Computed values

Compound; Space group; Theory; Bulk modulus B0 [GPa]; measured
LiMg3Ti7PO16; P1; r2SCAN+U; 147; -
GdSn22SbO48; Cm; r²SCAN; 203; -
2H-LiTaS2; P63/mmc; r2SCAN+rVV10; 92; -
BeSn(BO3)2; R-3; r²SCAN; 187; -
CrB; Pnma; r²SCAN; 203; CrB (Cmcm): bulk modulus 269 GPa (powder, X-ray diffraction under hydrostatic compression)
LiSc8(NH)(NH2)3F20; P1; r²SCAN; 27; -
ZrTe2O8; P2; r²SCAN; 106; -
Tl2HfO3; P21/m; r²SCAN; 26; -